First-principles data

Th2Co3Au (space group P-6m2) by r2SCAN → mean atomic volume 20.1 A^3/atom
GeSi7C8 (space group No. 156), P incorporated on the Si sublattice (PSi) (site 7 of 7), 14.3% P by PBE (remark: doubtful) → calculated largest spacing between adjacent energy levels near the Fermi level 1.102 eV
IrAgSi2 (space group No. 31), Co incorporated on the Ir sublattice (CoIr), 25% Co by PBEsol → unit-cell parameter a 3.526 Å, b lattice parameter 5.549 Å, c-axis lattice parameter 6.040 Å, average distance from the dopant site to its 10 nearest neighbors 2.602 Å, change in average atomic volume -2.255 %
1T-hafnium diselenide by PBE+D3(BJ) → unit-cell parameter a 3.715 Å, c-axis lattice parameter 6.067 Å, theoretical density 7.704 g/cm3, mean nearest-neighbour distance 2.669 Å, mean interlayer d-spacing 6.067 Å; vs observed: a = 3.76 Å (1T, single crystal, 20 K, electron diffraction in EELS spectrometer), density = 7.46 g/cm³